DFT results

| Formula | Space group | System | Functional | Remark | Atomic volume [Å3/atom] | experimental value |
|---|---|---|---|---|---|---|
| PbCdRb2 | Cmcm | - | DFT (PBEsol) | - | 41 | - |
| BiGaRbH | P3m1 | - | DFT (LDA) | - | 26 | - |
| CdBa2Sb2 | Cmc21 | - | SevenNet-l3i5 (machine-learned potential) | - | 40 | - |
| Hf2LiCl6 | P-31m | - | DFT (r2SCAN) | - | 22 | - |
| IrNiCu3Al5 | P4mm | - | MACE-MPA-0 (machine-learned potential) | - | 13 | - |
| SiGe | Pmma | - | mBEEF | - | 21 | - |
| CdInCsCl6 | P312 | - | DFT (r2SCAN) | - | 34 | - |
| CaLi2GeSe4 | I-42m | - | hybrid DFT (HSE06) | - | 23 | - |
| InNiMg5 | P4/mmm | +1.5% (001) biaxial strain | DFT (r2SCAN) | - | 21 | - |
| PbGeSeO6 | P312 | [0001] axis strained uniaxially by +1.5% | DFT (r2SCAN) | - | 13 | - |
| AlNiCo7Ta3 | P3m1 | - | hybrid DFT (HSE06) | doubtful | 13 | - |
| Nb2Ta2AsP7 | P1 | - | DFT (r2SCAN) | - | 16 | - |
| BaLaRu2O6 | P4/mmm | - | PET-OMat-S (machine-learned potential) | - | 13 | - |
| Ga2TeS | P4/mmm | at 1 GPa | DFT (LDA) | - | 21 | - |
| AgBa4P | P2/m | - | DFT (LDA) | - | 43 | - |
| GaZr6P2 | P-62m | - | r2SCAN+D3(BJ)-ATM+SOC | - | 19 | - |
| NpCs2Br6 | Fm-3m | - | PBEsol+U | not the ground state | 37 | - |
| In2NP | P3m1 | P3m1 ordered phase, 38% dissimilar pairs | DFT (PBEsol) | - | 20 | - |
| AlIn3N2As2 | Pm | - | DFT (r2SCAN) | - | 22 | - |
| delafossite AgScO2 | - | - | DFT (PBEsol) | - | 14 | - |
| Al2FeLa3O9 | Cmmm | [010] axis strained uniaxially by +0.8% | PET-OMat-S (machine-learned potential) | - | 11 | - |
| RhZrAs | P4/nmm | - | DFT (r2SCAN) | - | 20 | - |
| Ni2USi2 | P4/nmm | - | DFT (r2SCAN) | not the ground state; doubtful | 15 | Ni2USi2 (I4/mmm): volume = 15.01 Å³/atom (diffraction) |
| Re2Sn2Se5Te3 | P3m1 | at 4 GPa | rev-vdW-DF2 | - | 23 | - |